Within PBEsol, BaPdZn3 [Pm-3m] (at 2 GPa) is found to have a volume of 22.2 Å³ per atom.
tetragonal In2B3N5 [I-4m2] was studied in r2SCAN, where its volume equals 9.1 Å³ per atom.
Within PBEsol, orthorhombic Cs4Ca4AsPSb2 [Aem2] (at a pressure of 4.5 GPa) is found to have a volume of 32.8 Å³ per atom.
Within MACE-MPA-0+D3(BJ) (machine-learned potential), trigonal Bi4As2Se3 [P-3m1] is found to have a volume of 27.7 Å³ per atom.
MoB [I41/amd] (+3% uniaxial strain along [001]) was studied in HSEsol, where its volume equals 10.2 Å³ per atom. In experiments on unstrained MoB (I41/amd), the volume is 10.23 Å³/atom (diffraction).
Mn6Te5S [R32] was studied in PBEsol (remark: not the ground state), where its volume equals 19.6 Å³ per atom.
Within r2SCAN, Au2InBi3 [Amm2] is found to have a volume of 26.3 Å³ per atom.
Within vdW-DF3-opt2, trigonal PtPdTe3Se [P3m1] is found to have a volume of 23.7 Å³ per atom.
Within PET-OMAD-S (machine-learned potential), rhombohedral La4ZnAg2Ga [R-3m] (R-3m-type order, 50% pairs of dissimilar atoms) is found to have a volume of 25.9 Å³ per atom.
monoclinic CuSb [P21/m] (at a pressure of 8 GPa) was studied in r2SCAN, where its volume equals 17.4 Å³ per atom.
Within SevenNet-0 (machine-learned potential), rhombohedral ZnInAsSe [R3m] (+1.5% (0001) biaxial strain) is found to have a volume of 27.4 Å³ per atom.
Within HSE12, Co2Ru4Ni6Cu3 [C2/m] (-1.5% uniaxial strain along [010]) (remark: doubtful) is found to have a volume of 12.5 Å³ per atom.
tetragonal WPd8 [I4/mmm] was studied in PBEsol, where its volume equals 14.5 Å³ per atom.
Within PBEsol, tetragonal RuCuCo2Al4 [I4/mmm] is found to have a volume of 12.1 Å³ per atom.
tetragonal SrPO3 [I4/mmm] was studied in LDA, where its volume equals 10.6 Å³ per atom.
Within r2SCAN, orthorhombic Ca4AuCu3 [Pmm2] is found to have a volume of 24.2 Å³ per atom.
tetragonal Ti4CoCu [P4/mmm] (+0.5% (110) biaxial strain) was studied in r2SCAN, where its volume equals 14.9 Å³ per atom.
Within r2SCAN, Lu8AsP3Sb4 [I4/mmm] is found to have a volume of 24.9 Å³ per atom.
CuAs2O6 [P-1] was studied in r2SCAN+D3(BJ), where its volume equals 13.4 Å³ per atom.
Within rev-vdW-DF2, monoclinic TaHf2S3Se3 [Cm] is found to have a volume of 22.3 Å³ per atom.
tetragonal Co4Ga [I4/m] ((001)-layered antiferromagnetic order) was studied in r2SCAN (remark: doubtful: it relaxed to a cell whose proportions differ from the given one's by over 8%), where its volume equals 11.5 Å³ per atom.
Within WC, hexagonal CaAuBi [P63/mmc] is found to have a volume of 26.6 Å³ per atom. As measured, CaAuBi (F-43m) has a volume of 26.80 Å³/atom (diffraction).
monoclinic In3GaAs3P [Cm] was studied in LDA, where its volume equals 25.2 Å³ per atom.
Within PBEsol, Li8Ge [I4/mmm] is found to have a volume of 17.4 Å³ per atom.
Within HSE06, alpha-magnesium sesquicarbide (-1% (001) biaxial strain) is found to have a volume of 12.4 Å³ per atom.
Within HSEsol, orthorhombic WRuCoAl [Pmmm] is found to have a volume of 13.3 Å³ per atom.
tetragonal LiLuO2 [I41/amd] was studied in r2SCAN, where its volume equals 11.9 Å³ per atom.
Within r2SCAN, tetragonal Ta2Ti2WRu3 [P4mm] is found to have a volume of 15.4 Å³ per atom.
Within PET-OMat-S (machine-learned potential), monoclinic Fe4Co4SiGe3 [Cc] is found to have a volume of 11.7 Å³ per atom.
Within LDA, tetragonal Cr2NiGe [P4/mmm] is found to have a volume of 11.2 Å³ per atom.
Within PBEsol, Ba2ZrGeO6 [P4/mmm] (P4/mmm order with 33% unlike pairs) is found to have a volume of 13.4 Å³ per atom.
Within OFR2, cubic ZrGa6 [Fm-3m] is found to have a volume of 18.2 Å³ per atom.